First-principles data

Compound	Space group	Case	Method	Remark	Result	lab value
Mg8Ag6AlIn	I4/mmm	-	PET-OMAD-S (machine-learned potential)	-	volume per atom 18.4 Å^3/atom	-
Al2GaP2As	I4mm, No. 107	+0.5% (110) biaxial strain	MS-PBEl	-	volume per atom 17.2 Å^3/atom	-
W3GaC2	P63/mmc, No. 194	at the lattice parameters of Ta3GaC2	DFT-LDA	-	calculated energy band gap 0.00 eV	-
YInAl2N4	C2/m	-	r2SCAN meta-GGA	-	effective mass of electrons 0.52 mₑ	-
VRu3	I4/mmm, No. 139	-	r2SCAN meta-GGA	-	formation energy from the elements -0.07 eV/atom	-
Ta4IrCu3	Pmmm, No. 47	+0.75% axial strain in the [010] direction	HISS+SOC	-	volume per atom 15.1 Å^3/atom	-
Ti2FePt	P4/mmm, No. 123	-	SevenNet-l3i5 (machine-learned potential)	doubtful: it relaxed to a cell whose proportions differ from the given one's by over 8%	lowest zone-centre optic mode frequency (negative when imaginary) 101.0 cm^-1	-
Cs2PbZn2S4	C2/m, No. 12	-0.8% (001) biaxial strain	r2SCAN-L	-	calculated minimum vertical band gap 2.090 eV	-
Ti5Co2	C2/c	at 5 GPa	r2SCAN meta-GGA	doubtful: the cell's symmetry or starting geometry may have kept it from a lower structure	volume per atom 14.6 Å^3/atom	-
C12H14Cl2N2O8	P-1, No. 2	-	DFT-LDA	-	volume per atom 9.3 Å^3/atom	volume 10.17 Å³/atom (120 K, diffraction)
Pb3Sn2ZnTe6	C2/m, No. 12	-	r2SCAN meta-GGA	-	calculated minimum vertical band gap 0.573 eV	-
TiZnPb2	P4/mmm, No. 123	-	optB86b-vdW	doubtful	Fermi velocity averaged over the Fermi surface 4.682 10⁵ m/s	-
In4GeBi2Te	I-42m, No. 121	-	HSE06 hybrid DFT	-	calculated energy band gap 0.00 eV	-
C2H6Zn	P21/c, No. 14	-	DFT-LDA	doubtful	hole effective mass (harmonic mean over directions) 1.927 mₑ	-
C18H10Cl2O2S2	P-1, No. 2	at 0.5 GPa	r2SCAN+D4	-	calculated minimum vertical band gap 1.408 eV	C18H10Cl2O2S2 (P-1) at ambient pressure: optical gap 2.08 eV (295 K, optical spectroscopy)
Na4HgP2	R-3m, No. 166	-1.5% axial strain in the [0001] direction	DFT-LDA	-	effective mass of electrons 0.21 mₑ	-